BaSiBr6 (Fm-3m); RS-DDH; calculated minimum direct energy gap: 4.067 eV
TiVF6 (I4/mmm), on the lattice of ZrVF6; DFT (r2SCAN); mean nearest-neighbour distance: 1.957 Å; average nearest-neighbor distance at the 6-coordinate Ti site: 1.931 Å
ordered SnSe0.25S0.75 (Cm, monoclinic), Cm-ordered, unlike-pair fraction 40%; r2SCAN+rVV10; E_rel (reference: Cm ordering, 50% unlike pairs): 0.092 meV/atom
CBr2Se4 (Pna21, orthorhombic); r2SCAN+rVV10; average volume per atom: 27 A^3/atom; vs expt.: volume 26.82 Å³/atom (diffraction)
Hf3Pt2NiGe3 (P3m1, trigonal); PET-OMat-S+D3(BJ) (machine-learned potential); c44: 64.05 GPa; Poisson's ratio from the Hill-averaged bulk and shear moduli: 0.310; polycrystalline longitudinal elastic wave velocity v_l: 4.441 km s⁻¹; transverse wave speed c_T in a polycrystalline solid: 2.332 km s⁻¹; Θ_D (elastic): 295.3 K
Sr4SeTe3 (Cmmm), -2.4% uniaxial strain along [100]; DFT (PBEsol); average volume per atom: 34 A^3/atom
Ti3Pd5 (P4/mmm, tetragonal); MS2; density of states within about 0.2 eV of the Fermi energy: 0.606 states/eV per atom
Na4SeO5 (I4), on the lattice of Na4TeO5; DFT (r2SCAN); calculated band gap: 2.0 eV